DFT results

Compound	Space group	Case	Method	Remark	Result	expt.
NaN3	I4/mcm	-	DFT-PBEsol	-	volume per atom 12.5 Å3/atom	-
TiRu<sub>4</sub>	I4/m, no. 87	-	DFT-r2SCAN	-	ρλ along the c-axis 5.782 10⁻¹⁶ Ω m²	-
AgCuZnSiTe<sub>4</sub>	I-4, no. 82	-	PET-MAD-S 1.6 (machine-learned potential)	-	heat of formation -0.22 eV atom⁻¹	-
Mg2PtSi2	P4/mbm	-	DFT (LDA)	-	mean density of states in a window of roughly ±0.2 eV centred on E<sub>F</sub> 0.276 states/eV per atom	-
RbAgC<sub>2</sub>	P4/mmm, no. 123	keeping the KAgC<sub>2</sub> lattice	DD-r2SCANH	-	calculated band gap E<sub>g</sub> 4.56 eV	-
TiRh<sub>4</sub>	I4/mmm, no. 139	-	DFT-HSE06	-	volume per atom 14.0 Å3/atom	-
IrPtCu<sub>2</sub>	P4mm, no. 99	keeping the IrNiCu<sub>2</sub> lattice	DFT-r2SCAN	-	bulk resistivity at room temperature 9.9 μΩ·cm	-
Mg3ZrAg4	P4/mmm	-	DFT-PBEsol	-	heat of formation -0.17 eV atom⁻¹	-
MgB<sub>2</sub>GeO<sub>6</sub>	R-3, no. 148	(11-20) in-plane biaxial strain of +3%	DFT-r2SCAN	-	total energy per atom referenced to zero strain 15.94 meV/atom; mean in-plane normal stress in the tension-positive convention 9.175 GPa	-
Ir6Zn3ZrAl2	Immm	+0.75% biaxial strain in the (100) plane	DFT-r2SCAN	-	mean density of states in a window of roughly ±0.4 eV centred on E<sub>F</sub> 0.221 states/eV per atom; total energy per atom referenced to zero strain 2.062 meV/atom; mean in-plane normal stress in the tension-positive convention 3.015 GPa	-
Bi<sub>2</sub>AsP<sub>5</sub>S<sub>12</sub>	Pm, no. 6	-	DFT (LDA)	-	hole effective mass (harmonic mean over directions) 0.693 m_e	-
ordered Sn<sub>0.4</sub>Si<sub>0.4</sub>Ge<sub>0.2</sub>	R3m, no. 160	-	DFT-PBEsol	-	mean density of states in a window of roughly ±0.4 eV centred on E<sub>F</sub> 0.085 states/eV per atom; Γ-point frequency of the computational cell's topmost phonon branch 394.1 cm-1; excess enthalpy over a mechanical mixture of R3m Sn<sub>2</sub>Si<sub>3</sub> and R3m Sn<sub>2</sub>Ge<sub>3</sub> 10.47 meV/atom	-
ordered Mg<sub>0.5</sub>Hg<sub>0.25</sub>Zn<sub>0.25</sub>S	P3m1, no. 156	-	HISS	-	calculated direct gap E<sub>g</sub>,dir 2.612 eV	-
TaNb<sub>2</sub>W<sub>2</sub>Mo	Cmmm, no. 65	-	SG4	-	Debye temperature from elastic wave velocities 333.6 K	-
Sr4SbBiO	I4mm	-	DFT-PBEsol	doubtful	static dielectric constant ε<sub>0</sub> 20.2	-
YAgSn<sub>2</sub>S<sub>4</sub>	P2/m, no. 10	uniaxially strained by -1% along [001]	DFT-HSE06	-	calculated direct gap E<sub>g</sub>,dir 1.302 eV	-
CoNiIn2	P4/mmm	-	DFT-PBEsol	-	softest optical mode frequency at q = 0 (negative if unstable) 114.0 cm-1	-
BiSbIn<sub>2</sub>O<sub>6</sub>	Pmn2<sub>1</sub>, no. 31	uniaxially strained by -1% along [001]	PET-OMat-S (machine-learned potential)	-	volume per atom 14.0 Å3/atom	-
ZrHf3CN3	Amm2	-	PET-OMAD-S (machine-learned potential)	without LO-TO splitting	ω<sub>max</sub>(Γ) 640 cm-1	-
ScCdGaAl	Pmmm, no. 47	-	DFT-r2SCAN	without LO-TO splitting	ω<sub>max</sub>(Γ) 292 cm-1	-
Ge3Si4	R-3m	-	DFT-r2SCAN	without LO-TO splitting	ω<sub>max</sub>(Γ) 491 cm-1	-
ordered Cs<sub>0.5</sub>Rb<sub>0.5</sub>HS	Pm, no. 6	biaxially strained by +1.5% in the (100) plane, cell otherwise fixed	DFT-HSE06	-	calculated band gap E<sub>g</sub> 4.07 eV	-
Fe<sub>2</sub>Pt<sub>3</sub>Mn	C2/m, no. 12	-	DFT-PBEsol	not the ground state	heat of formation -0.21 eV atom⁻¹	-
c-boron phosphide	-	uniaxially strained by -1.2% along [001]	DFT (LDA)	-	calculated band gap E<sub>g</sub> 0.96 eV	unstrained BP (F-43m): band gap 2.0 eV (300 K)
ordered AlP<sub>0.4</sub>As<sub>0.4</sub>Sb<sub>0.2</sub>	I-4m2, no. 119	-	DFT-r2SCAN	-	elastic tensor component C<sub>33</sub> 114.6 GPa; elastic tensor component C<sub>44</sub> 55.82 GPa; ν<sub>H</sub> 0.258; Vickers hardness predicted by an empirical model 6.670 GPa; polycrystalline longitudinal elastic wave velocity v<sub>l</sub> 6.342 km/s; speed of sound (shear waves, polycrystal) 3.620 km/s	-
ordered Sr<sub>0.8</sub>Ca<sub>0.2</sub>Te	I4/mmm, no. 139	-	r2SCAN+rVV10	doubtful	electron effective mass m* 0.35 m_e	-
kawazulite (Bi<sub>2</sub>Te<sub>2</sub>Se)	-	uniaxially strained by -3% along [1-100]	rVV10	without LO-TO splitting	ω<sub>max</sub>(Γ) 145 cm-1	Bi2Te2Se (R-3m): highest zone-centre phonon 155 cm⁻¹ (at 10 K, by Raman scattering, on a single crystal)
BaSr<sub>2</sub>Ca<sub>3</sub>Mg<sub>6</sub>	C2/m, no. 12	-	optB88-vdW	doubtful: it includes the strain energy of another functional's geometry	heat of formation -0.08 eV atom⁻¹	-
PtAl<sub>3</sub>	P-3m1, no. 164	keeping the CuAl<sub>3</sub> lattice	optB88-vdW	-	mean density of states in a window of roughly ±0.2 eV centred on E<sub>F</sub> 0.375 states/eV per atom; Fermi-surface average of v<sub>F</sub> 7.899 10⁵ m/s	-
Zr<sub>2</sub>MoMg	P4/mmm, no. 123	-	SevenNet-l3i5 (machine-learned potential)	doubtful: it relaxed to a cell whose proportions differ from the given one's by over 8%	heat of formation 0.00 eV atom⁻¹	-
ordered Ga<sub>0.6</sub>In<sub>0.4</sub>P<sub>0.8</sub>Sb<sub>0.2</sub>	Cm, no. 8	-	DFT-r2SCAN	-	heat of formation -0.37 eV atom⁻¹	-
WSn3S3Se5	P3m1	-	r2SCAN-L	doubtful: it includes the strain energy of another functional's geometry	heat of formation -0.37 eV atom⁻¹	-